DFT results

ZrNiAl (P6<sub>3</sub>/mmc); SCAN+rVV10; heat of formation -0.62 eV atom⁻¹
Mg2CuAlSe4 (I-42m); PET-OMAD-S (machine-learned potential) (remark: without LO-TO splitting); maximum zone-center phonon frequency (no LO-TO splitting) 341 cm^-1
ScGaAl2N4 (P-42m), +1.5% biaxial strain in the (001) plane, other dimensions held; DFT-LDA; calculated energy band gap 2.80 eV
CsPbSe<sub>3</sub> (P-1); PET-MAD-S 1.6+D3(BJ) (machine-learned potential); polycrystalline shear modulus in the Voigt-Reuss-Hill approximation 7.44 GPa; Young's modulus (Voigt–Reuss–Hill average) 19.16 GPa; Poisson's ratio from the Hill-averaged bulk and shear moduli 0.288; v<sub>L</sub> (polycrystal) 2.197 km s⁻¹; polycrystalline shear wave velocity 1.198 km s⁻¹; θ<sub>D</sub>^el 119.4 K
Na<sub>2</sub>AgAuF<sub>8</sub> (Fmmm); GGA-PBEsol; calculated energy band gap 1.13 eV
TeO2 (Fdd2); GGA-PBEsol; lattice parameter c 4.564 Å; mass density 5.736 g/cm3 [measured: TeO2 (paratellurite, P41212): density 5.99 g/cm³ (298 K)]
PbTa<sub>2</sub>O<sub>6</sub> (C2/m); GGA-PBEsol; harmonic average of the effective mass of holes over crystal directions 0.718 mₑ; polycrystalline shear modulus in the Voigt-Reuss-Hill approximation 47.49 GPa; Young's modulus (Voigt–Reuss–Hill average) 122.9 GPa; Poisson's ratio from the Hill-averaged bulk and shear moduli 0.294; v<sub>L</sub> (polycrystal) 4.422 km s⁻¹
Ir<sub>2</sub>PdIn<sub>2</sub>Ga (I4mm); vdW-DF-cx (remark: doubtful: it includes the strain energy of another functional's geometry); ΔE<sub>mix</sub> vs. P4/mmm Ir<sub>2</sub>PdGa<sub>3</sub> and P4/mmm Ir<sub>2</sub>PdIn<sub>3</sub> 31.81 meV per atom
VNbMoP3 (R3), -0.8% biaxial strain in the (0001) plane; GGA-PBEsol; mean density of states in a window of roughly ±0.2 eV centred on E<sub>F</sub> 0.488 states/eV per atom; energy difference ΔE with respect to the unstrained lattice 1.649 meV per atom; average in-plane stress (σ<sub>xx</sub> + σ<sub>yy</sub>)/2 (tensile > 0) -2.255 GPa
rutile SnO<sub>2</sub> (P4<sub>2</sub>/mnm), +0.75% biaxial strain in the (100) plane; HISS; average volume per atom 11.8 A^3/atom [measured: unstrained SnO2 (P42/mnm): volume 11.91 Å³/atom (diffraction)]
Pt<sub>8</sub>Cu<sub>2</sub>ZnHg (I4/mmm); GGA-PBEsol; mean density of states in a window of roughly ±0.4 eV centred on E<sub>F</sub> 0.936 states/eV per atom; polycrystalline shear modulus in the Voigt-Reuss-Hill approximation 66.98 GPa; Young's modulus (Voigt–Reuss–Hill average) 183.4 GPa; C11 299.0 GPa; C12 211.8 GPa; C13 197.1 GPa
SiSbH (P3m1); SevenNet-0+D3(BJ) (machine-learned potential); average volume per atom 23.0 A^3/atom
ScSi2 (P6/mmm), on the lattice of YSi2; GGA-PBEsol (remark: without LO-TO splitting); maximum zone-center phonon frequency (no LO-TO splitting) 410 cm^-1
ZrCuPdAl (F-43m); PET-MAD-S 1.6 (machine-learned potential); lowest q = 0 optical phonon frequency ν<sub>opt</sub> (minus sign if imaginary) 114.1 cm^-1
ZrTi2S2Se4 (C2); HSE06 hybrid DFT; calculated lowest direct bandgap 1.151 eV; harmonic average of the effective mass of holes over crystal directions 0.283 mₑ
Mn3Pd2PtNi6 (C2/m); GGA-PBEsol; average volume per atom 12.0 A^3/atom
AgPt<sub>3</sub>Cu<sub>2</sub>Al<sub>2</sub> (Fmmm); PET-MAD-S 1.6 (machine-learned potential); θ<sub>D</sub>^el 312.8 K
Al<sub>5</sub>P<sub>3</sub>AsSb (R3m); r2SCAN meta-GGA; average electron effective mass 0.34 mₑ
CaCl2 (P42/mnm); r2SCAN meta-GGA; mass density 2.154 g/cm3; mean nearest-neighbour distance 2.744 Å; a 6.406 Å; lattice parameter c 4.170 Å; minimum nearest-neighbour distance for Ca 2.744 Å [measured: CaCl2 (hydrophilite, Pnnm): density 2.152 g/cm³ (given as specific gravity)]
SrMg (Pm-3m); r2SCAN meta-GGA; average volume per atom 37.0 A^3/atom
Rb<sub>2</sub>AuBr (Cmcm); r²SCAN+SOC; average electron effective mass 0.63 mₑ
BaReN<sub>3</sub> (Cmcm), on the lattice of BaMnN3; MS-PBEl; calculated energy band gap 0.00 eV
Mo<sub>2</sub>PtCo (Pmm2); r2SCAN meta-GGA; average volume per atom 14.0 A^3/atom
RbMg<sub>4</sub>P<sub>2</sub>As (P4/mmm); PET-OMat-S+D3(BJ) (machine-learned potential); C44 10.17 GPa; Poisson's ratio from the Hill-averaged bulk and shear moduli 0.253
SrPt<sub>4</sub>O<sub>8</sub> (R-3m); r2SCAN meta-GGA; heat of formation -0.82 eV atom⁻¹
Ti<sub>3</sub>Mo<sub>3</sub>Sb<sub>2</sub> (R32); GGA-PBEsol; lowest q = 0 optical phonon frequency ν<sub>opt</sub> (minus sign if imaginary) 106.4 cm^-1
Ag<sub>2</sub>Se (Cmcm), on the lattice of Ag2S; evGW0@r²SCAN; calculated energy band gap 1.33 eV [measured: unstrained Ag2Se (β): band gap 0.07 eV]
CuGaGe (F-43m); HSE06 hybrid DFT (remark: doubtful: it includes the strain energy of another functional's geometry); heat of formation 0.04 eV atom⁻¹
Ti<sub>2</sub>VPd<sub>3</sub>Ge<sub>3</sub> (Amm2); r2SCAN meta-GGA (remark: not the ground state; doubtful); electrical resistivity at 300 K 189.8 micro-ohm cm
GaCl (Cmcm); DFT-LDA (remark: doubtful: it relaxed to a cell whose proportions differ from the given one's by over 8%; without LO-TO splitting); maximum zone-center phonon frequency (no LO-TO splitting) 320 cm^-1
Sn3SiGe (R3m); r2SCAN meta-GGA; average volume per atom 29.4 A^3/atom
LuCoC<sub>2</sub> (Amm2), +2.25% shear strain between [001] and [010]; DFT-LDA; calculated energy band gap 0.00 eV [measured: unstrained LuCoC2 (Amm2): band gap 0 eV (a metal, no gap)]